Simulation summary

With GGA-PBEsol, we obtain for åkermanite (Ca2MgSi2O7) an elastic stiffness constant C33 of 152 GPa, an elastic stiffness constant C44 of 23.1 GPa and an elastic stiffness constant C66 of 59.1 GPa. As measured, Ca2MgSi2O7 (P-421m) has a C33 of 151 GPa (295 K, piezoelectric resonance), a C44 of 30 GPa (295 K, piezoelectric resonance) and a C66 of 54 GPa (295 K, piezoelectric resonance).